When trigonal Cl$_2$Fe$_3$MnSiTe$_2$ (space group #156) is calculated with r²SCAN, the ΔE$_f$ is -0.61 eV per atom.
When Zn₆Al₁₀B (space group No. 160) is calculated with r²SCAN, the ΔE$_f$ is 0.10 eV per atom.
When trigonal N$_7$O$_2$Zr$_8$ (space group #156) is calculated with r²SCAN, the ΔE$_f$ is -2.19 eV per atom.
When trigonal C$_7$N$_2$U$_3$Zr$_6$ (space group #162) is calculated with r²SCAN, the ΔE$_f$ is -1.00 eV per atom.
When triclinic Mo$_3$O$_8$V (space group #1) is calculated with r²SCAN, the ΔE$_f$ is -2.22 eV per atom.
When CsAgZn12Al2 (space group Amm2) is calculated with r2SCAN+rVV10, the ΔE$_f$ is 0.01 eV per atom.
We ran r²SCAN on triclinic As$_2$H$_7$Si$_2$ (space group #2) and found that its ΔE$_f$ is 0.02 eV per atom.
When orthorhombic Mn$_2$Nb$_3$Si$_3$ (space group #63) is calculated with r²SCAN, the ΔE$_f$ is -0.56 eV per atom.
We ran r2SCAN+rVV10 on monoclinic Al$_5$Cd$_2$LiTe$_{10}$ (space group #5) and found that its ΔE$_f$ is -0.59 eV per atom.
When chalcopyrite zinc germanium diarsenide is calculated with r²SCAN, the ΔE$_f$ is -0.23 eV per atom. In the lab, it shows a formation enthalpy of -73.2 kJ/mol.
We ran HSE06+D3 on rhombohedral As$_2$Ca$_2$Cd$_2$Te (space group #166) and found that its ΔE$_f$ is -1.05 eV per atom.
We ran HSEsol on tetragonal CdCuLiS$_4$Si (space group #82) and found that its ΔE$_f$ is -0.87 eV per atom.
We ran r²SCAN on trigonal GaNi$_2$TcTi$_2$ (space group #164) and found that its ΔE$_f$ is -0.56 eV per atom.
We ran r²SCAN on BaCu2P4 (space group Fddd) and found that its ΔE$_f$ is -0.58 eV per atom.
We ran r2SCAN+rVV10 on Cs2Rb11Ag2P5 (space group P63/mmc) and found that its ΔE$_f$ is -0.35 eV per atom.
We ran r²SCAN on monoclinic O$_{14}$P$_5$Tb (space group #14) and found that its ΔE$_f$ is -2.54 eV per atom.
When tetragonal BLaLiPd$_6$ (space group #131) is calculated with r²SCAN, the ΔE$_f$ is -0.63 eV per atom.
When orthorhombic Au$_4$Co$_4$Mn$_5$Sn (space group #65) is calculated with r²SCAN, the ΔE$_f$ is -0.19 eV per atom.
When Ba3SrAl8 (space group R3m) is calculated with r²SCAN, the ΔE$_f$ is -0.24 eV per atom.
We ran r²SCAN on tetragonal As$_2$OSc$_4$ (space group #139) and found that its ΔE$_f$ is -1.73 eV per atom.
We ran r²SCAN on monoclinic silicon(IV) oxide (space group #5) and found that its ΔE$_f$ is -3.01 eV per atom. In experiments on SiO2 (alpha, P3121), the formation enthalpy is -910.94 kJ/mol (298 K).
When NiFeZr₄Ru₃Te₄ (space group P4̄3m) is calculated with r2SCAN+rVV10, the ΔE$_f$ is -0.53 eV per atom.
When hexagonal Al$_2$CaZn$_3$ (space group #191) is calculated with r²SCAN, the ΔE$_f$ is -0.22 eV per atom.
We ran r²SCAN on rhombohedral Hf$_4$N$_5$Rb (space group #166) and found that its ΔE$_f$ is -1.68 eV per atom.
We ran r²SCAN on rhombohedral La$_3$Se$_6$Y (space group #148) and found that its ΔE$_f$ is -2.27 eV per atom.
We ran r2SCAN+rVV10 on CsLi3Ba4As3 (space group P-6m2) and found that its ΔE$_f$ is -0.96 eV per atom.
We ran r2SCAN+rVV10 on tetragonal O$_4$TiTl$_4$ (space group #88) and found that its ΔE$_f$ is -1.55 eV per atom.
We ran r²SCAN on cubic Hf$_3$NOs$_2$Ta (space group #227) and found that its ΔE$_f$ is -1.03 eV per atom.
When SrGa6Al6O19 (space group P63mc) is calculated with r²SCAN, the ΔE$_f$ is -2.76 eV per atom.
When TaMoSe2S2 (space group P2/c) is calculated with r²SCAN, the ΔE$_f$ is -0.95 eV per atom.
We ran HSEsol on tetragonal CuLiO (space group #139) and found that its ΔE$_f$ is -1.28 eV per atom. When CuLiO (I4/mmm) is measured, the formation enthalpy is -391.9 kJ/mol (powder, 298 K, oxide melt drop solution calorimetry).
We ran optB86b-vdW on monoclinic ordered Ga$_{0.5}$Al$_{0.5}$Te (space group #8) and found that its ΔE$_f$ is -0.36 eV per atom.